DFT results

MgCoO₂ [Pmc2₁, orthorhombic] was studied in revPBE, where its calculated band gap equals 0.37 eV. Within r2SCAN+D3(BJ), PtSeS [P3m1, trigonal] is found to have a lattice constant a of 3.635 Å, a lattice constant c of 15.60 Å, a density of 8.545 g/cm³, a mean distance to the nearest neighbour of 2.447 Å, a shortest distance from S to its first shell of neighbours of 2.407 Å and a longest distance from S to its first shell of neighbours of 2.416 Å. Within DFT (PBEsol), LaAu3SiAl [P2/m] (-4.5% uniaxial strain along [100]) is found to have a density of states within about 0.2 eV of the Fermi level of 0.353 states/eV per atom, an energy relative to the unstrained cell of 17.52 meV/atom and a uniaxial stress, positive in tension of -6.719 GPa. ordered Ge₀.₇Si₀.₃ [R3m, rhombohedral] was studied in DFT (PBEsol), where its hole mass (harmonic mean over directions) equals 0.072 m_e. Within PET-MAD-S 1.6 (machine-learned potential), MoSiC2 [P3m1] is found to have a volume of 11.5 Å³/atom. Within DFT (PBE), Ti₂NbTaSi₄ [Pmmm, orthorhombic] (+1.6% biaxial strain in the (010) plane) is found to have a volume of 15.6 Å³/atom. Within r2SCAN meta-GGA, cooperite (platinum monosulfide) (-0.75% biaxial strain in the (001) plane) is found to have an energy relative to the unstrained cell of 1.138 meV/atom and a mean in-plane stress, positive in tension of -1.307 GPa. Within GW (G₀W₀@PBE), Nowotny–Juza lithium zinc nitride (+0.8% biaxial strain in the (110) plane) is found to have a calculated smallest direct gap of 1.329 eV. Experimentally, unstrained LiZnN (F-43m) has a band gap of 1.98 eV (photoacoustic spectroscopy). SnGeSi₂O₈ [P1, triclinic] (+1.6% uniaxial strain along [001]) was studied in DFT (PBE), where its calculated smallest direct gap equals 2.892 eV. Within HSEsol, Sc2InN3 [P-3m1] (-2% biaxial strain in the (10-10) plane) is found to have a calculated smallest direct gap of 2.495 eV. C11b tungsten disilicide was studied in DFT (PBEsol), where its density equals 9.953 g/cm³, its mean distance to the nearest neighbour equals 2.595 Å, its lattice constant a equals 3.201 Å, its lattice constant c equals 7.815 Å and its mean distance from the W site to its 10 nearest neighbours equals 2.609 Å. Measurements on it find a density of 9870 kg/m³ (C11b) and a = 3.213, c = 7.887 Å (C11b). Within DFT (PBE), HfSiCSn [P3m1, trigonal] is found to have a density of states within about 0.2 eV of the Fermi level of 0.569 states/eV per atom and a mean Fermi velocity of 2.841 10⁵ m/s. Within rSCAN, La₂ScTiO₆ [Fm3̄m, cubic] (remark: doubtful: it includes the strain energy of another functional's geometry) is found to have a formation energy of -3.61 eV/atom. WTaC₂ [P4/mmm, tetragonal] was studied in revPBE, where its volume equals 10.9 Å³/atom. Within revPBE, AgCuBr₂ [R3m, rhombohedral] is found to have a calculated smallest direct gap of 0.729 eV. Within DFT (PBEsol), lithium auride (LiAu) [R3̄m, rhombohedral] is found to have a volume of 15.2 Å³/atom.